Formula	Symmetry	Case	Method	Result	lab value
nickel monosilicide	Pmmn, No. 59	under uniaxial strain of -4.5% in the [001] direction	r2SCAN	lattice constant a 3.087 Å; lattice constant b 3.248 Å; lattice constant c 4.454 Å; density 6.455 g/cm³; mean distance to the nearest neighbour 2.219 Å; shortest distance from Si to its first shell of neighbours 2.219 Å	NiSi (Pmmn): a = 3.021 Å (synchrotron powder XRD, on the paper's own axes); unstrained NiSi (Pnma): density = 5.93 g/cm³
BaMnPbSb	Imm2	-	vdW-DF-cx	calculated band gap 0.00 eV	-